With optB86b-vdW, we obtain for the copper titanium selenide CuTiSe₂ [R3m] a net moment of 0.0 μB per atom.
With r2SCAN meta-GGA, we obtain for the Ti-Pt-Al compound TiPt₂Al₇ [I4/mmm] an energy of formation of -0.8 eV per atom.
Calculations on RbBa₂AsO [Pnma] with r2SCAN+rVV10 yield a volume of 30 Å³ per atom.
With r2SCAN meta-GGA, we obtain for Ag3VSe4 [P-43m] an energy of formation of -0.4 eV per atom.
Calculations on MgHf3N4 [P63/mmc] with r2SCAN meta-GGA yield a volume of 11 Å³ per atom.
With HSE06 hybrid DFT, we obtain for Cs₃KLi₂(PO₄)₂ [P2₁/m] a calculated least direct gap of 5.82 eV.
Calculations on LaSbTe [P4/nmm] with r2SCAN+rVV10 yield a volume of 31 Å³ per atom.
Calculations on Cs4PdTe2Cl2 [Cmmm] with DD-r2SCANH with spin-orbit coupling yield a calculated band gap of 1.5 eV.
With RPBE, we obtain for the (001) surface plane of Na₄Pd₂Pt₂InGa [P2/m] an adsorption energy of whole CO2 in RPBE of -1.00 eV.
With r2SCAN meta-GGA, we obtain for the Y-Pu compound YPu₂ [P6/mmm] a bulk modulus of 43 GPa.
Calculations on the (010) surface plane of BiIn₂O₃F₃ [P2₁/c] with r2SCAN meta-GGA yield an ionization potential of 4.9 eV.
With r2SCAN+rVV10, we obtain for LiZnSnSbO6 [Pnn2] a density-of-states mass of the electrons of 0.32 mₑ, a density-of-states mass of the holes of 14.74 mₑ, an electrons' least distance to the next band, among the states near their edge of 2.30 eV, an electron mass in the lightest direction of 0.29 mₑ, an electron mass in the heaviest direction of 0.38 mₑ and a distance from the electrons' edge to the other spin's of 0.00 eV.
With HSEsol, we obtain for Zn₃₅OTe₂₇S₇ [P1] a calculated band gap of 1.6 eV.
With HSE06 hybrid DFT, we obtain for the holmium vanadium oxide HoVO₄ [I4₁/amd] (remark: 4f levels left out) a calculated band gap of 4.5 eV. Experimentally, HoVO4 (I41/amd) has a band gap of 3.79 eV (optical absorption).
With HSE06 hybrid DFT, we obtain for the niobium iodide Nb₃I₇ [Cmce] a calculated band gap of 0.9 eV.
With r2SCAN+rVV10, we obtain for a neutral Te vacancy (V_Te) in barium calcium telluride BaCa₄Te₅ [R3̄m] (Te-rich limit) a defect formation energy of 4.6 eV.
With r2SCAN meta-GGA, we obtain for the rhodium zirconium telluride Rh₄Zr₃Te₄ [P4̄3m] a volume of 23 Å³ per atom.
Calculations on the Cu-Ga-Al compound CuGa₂Al₅ [Cmcm] with r2SCAN meta-GGA yield a calculated band gap of 0.0 eV.
Calculations on the (100) surface plane of indium gallium selenide In₃GaSe₃ [Pnnm] with r2SCAN meta-GGA yield an ionization potential of 5.0 eV.
With HSE06 hybrid DFT, we obtain for quadruple perovskite CaCu₃Ti₄O₁₂ a calculated band gap of 3.2 eV. When it is measured, the band gap is 2.0 eV (photocatalyst sample).
Calculations on the yttrium zinc selenide Y₂ZnSe₄ [Cmcm] with r2SCAN+rVV10 yield an energy of formation of -1.7 eV per atom.
Calculations on the calcium nickel silicide Ca₆Ni₁₆Si₇ [Fm3̄m] with r2SCAN meta-GGA yield a net moment of 0.1 μB per atom.
Calculations on NaYS4 [P4/nbm] with rev-vdW-DF2 yield a net moment of 0.0 μB per atom.
With HSE06 hybrid DFT, we obtain for Ba₂Sb₂O₅ [P2₁/m] a calculated band gap of 3.2 eV.